* TaSiC2 in R3m: PBE (remark: without LO-TO splitting) top optical phonon 708 cm⁻¹
* SnSi3C2Ge2 in Cm: PET-OMat-S (machine-learned potential) (remark: without LO-TO splitting) top optical phonon 735 cm⁻¹
* NiCuAl2 in P4/mmm: PBE (remark: without LO-TO splitting) top optical phonon 343 cm⁻¹
* cubic CsPbBr3, +1.5% [110] uniaxial strain: r2SCAN (remark: without LO-TO splitting) top optical phonon 92 cm⁻¹
* Sb2STe2 in R3m, at 3 GPa: PET-OMat-S+D3(BJ) (machine-learned potential) (remark: without LO-TO splitting) top optical phonon 203 cm⁻¹
* Sc3Y2GaN6 in R3: PET-OMAD-S (machine-learned potential) (remark: without LO-TO splitting) top optical phonon 643 cm⁻¹
* Al3AsSb2 in P3m1: PET-MAD-S 1.6+D3(BJ) (machine-learned potential) (remark: without LO-TO splitting) top optical phonon 361 cm⁻¹
* Sn2RuTaO6 in Pmm2: MACE-MPA-0 (machine-learned potential) (remark: without LO-TO splitting) top optical phonon 586 cm⁻¹
* NiSi in Pmmn, +2.4% uniaxial strain along [010]: LDA (remark: without LO-TO splitting) top optical phonon 427 cm⁻¹ [lab value: NiSi (Pnma): highest zone-centre phonon 398 cm⁻¹ (film, Raman scattering at room temperature)]
* SnSiO4 in Cmmm, (100) in-plane biaxial strain of +1.6%: LDA (remark: without LO-TO splitting) top optical phonon 823 cm⁻¹
* cuprite Cu2O, (001) in-plane biaxial strain of +4.5%: PBEsol (remark: without LO-TO splitting) top optical phonon 661 cm⁻¹ [lab value: unstrained Cu2O (cuprite, Pn-3m): highest zone-centre phonon 605 cm⁻¹ (single crystal, infrared reflectance with Kramers-Kronig transformation)]
* CoAu2CuSn4 in P2/m: SevenNet-l3i5 (machine-learned potential) (remark: without LO-TO splitting) top optical phonon 181 cm⁻¹
* wurtzite InSb, (10-10) in-plane biaxial strain of +1%: PET-MAD-S 1.6 (machine-learned potential) (remark: without LO-TO splitting) top optical phonon 174 cm⁻¹ [lab value: unstrained InSb (zincblende, F-43m): highest zone-centre phonon 179.6 cm⁻¹ (300 K, polarized micro-Raman)]
* TaNbC2 in P4/mmm: PBE (remark: without LO-TO splitting) top optical phonon 599 cm⁻¹
* YSiGeNbSe8 in I-4m2: LDA (remark: without LO-TO splitting) top optical phonon 478 cm⁻¹
* GaB5N4As2 in Amm2: GFN1-xTB (tight binding) (remark: without LO-TO splitting) top optical phonon 1392 cm⁻¹